Computed values

Within DFT (r2SCAN), TaMnFeRu [F-43m] is found to have an E<sub>f</sub> of -0.15 eV/atom.
cesium tetratellurite [R3m] was studied in DFT (r2SCAN), where its E<sub>f</sub> equals -1.18 eV/atom.
Measurements on AuSn (P63/mmc) find a formation enthalpy of -30.5 kJ/mol (at 273 K, by metal solution calorimetry). δ-AuSn [P63/mmc] was studied in DFT (r2SCAN), where its E<sub>f</sub> equals -0.13 eV/atom.
Within DFT (r2SCAN), LaCo<sub>2</sub>Al<sub>9</sub> [P6/mmm] is found to have an E<sub>f</sub> of -0.42 eV/atom.
Within r2SCAN+rVV10, Ba<sub>2</sub>NiTiO<sub>5</sub> [P4/mmm] is found to have an E<sub>f</sub> of -2.83 eV/atom.
SrHg<sub>2</sub>Tl [Fm-3m] was studied in DFT-PBEsol, where its E<sub>f</sub> equals -0.43 eV/atom.
Within DFT (r2SCAN), MgZnSbN<sub>3</sub> [Cm] is found to have an E<sub>f</sub> of -0.22 eV/atom.
Within r2SCAN+rVV10, Ca<sub>2</sub>CuPI<sub>2</sub> [P6<sub>3</sub>/mmc] is found to have an E<sub>f</sub> of -1.38 eV/atom.
PbSeF<sub>6</sub> [R-3] was studied in DFT (r2SCAN), where its E<sub>f</sub> equals -1.99 eV/atom.
BaAu<sub>2</sub>H<sub>2</sub> [R3m] was studied in DFT-PBEsol, where its E<sub>f</sub> equals -0.39 eV/atom.
Li<sub>2</sub>MgGeS<sub>4</sub> [P-42m] was studied in DFT (r2SCAN), where its E<sub>f</sub> equals -1.13 eV/atom.
Within r2SCAN+rVV10, Ca3HgO4 [C2/m] is found to have an E<sub>f</sub> of -2.61 eV/atom.
Sb<sub>2</sub>O<sub>2</sub>Te [Fmm2] was studied in DFT (r2SCAN), where its E<sub>f</sub> equals -0.87 eV/atom.
Within DFT (r2SCAN), BiPo [P-3m1] is found to have an E<sub>f</sub> of -0.14 eV/atom.
CaPt<sub>3</sub>Al<sub>2</sub> [P6/mmm] was studied in DFT-PBE, where its E<sub>f</sub> equals -1.03 eV/atom.
Within r2SCAN+D4, (NO<sub>2</sub>)ClF<sub>4</sub> [C2/m] is found to have an E<sub>f</sub> of -0.59 eV/atom.
Within DFT (r2SCAN), RbLa2F7 [P63/mmc] is found to have an E<sub>f</sub> of -4.15 eV/atom.
Within hybrid DFT (HSE06), MgCd<sub>2</sub>TeO<sub>6</sub> [R3] is found to have an E<sub>f</sub> of -1.48 eV/atom.
Within DFT-PBEsol, KPd<sub>3</sub>Pb<sub>2</sub> [P6mm] is found to have an E<sub>f</sub> of -0.21 eV/atom.
Within DFT (r2SCAN), MgIr<sub>4</sub>Al<sub>3</sub> [P4/mmm] is found to have an E<sub>f</sub> of -0.95 eV/atom.
Within DFT (r2SCAN), mercury indium selenide [I-42m] is found to have an E<sub>f</sub> of -0.60 eV/atom.
Within r2SCAN+rVV10, CuTh<sub>2</sub>N<sub>3</sub> [Immm] is found to have an E<sub>f</sub> of -1.36 eV/atom.
Within DFT (r2SCAN), Li<sub>2</sub>PdSn<sub>2</sub> [I4<sub>1</sub>/amd] is found to have an E<sub>f</sub> of -0.50 eV/atom.
Within DFT (r2SCAN), LaRh<sub>4</sub>H<sub>6</sub> [P-6m2] is found to have an E<sub>f</sub> of -0.20 eV/atom.